DFT results

Experiment gives unstrained LiBO2 (P21/c) a volume of 9.26 Å³/atom (diffraction).
Q: What does SevenNet-l3i5 (machine-learned potential) give for monoclinic LiBO2 (-0.75% [001] uniaxial strain)?
A: The volume is 9.9 Å³ per atom.

Q: What does PET-OMAD-S (machine-learned potential) give for TiMoSi4 in Amm2 (+0.8% uniaxial strain along [100])?
A: The volume is 13.8 Å³ per atom.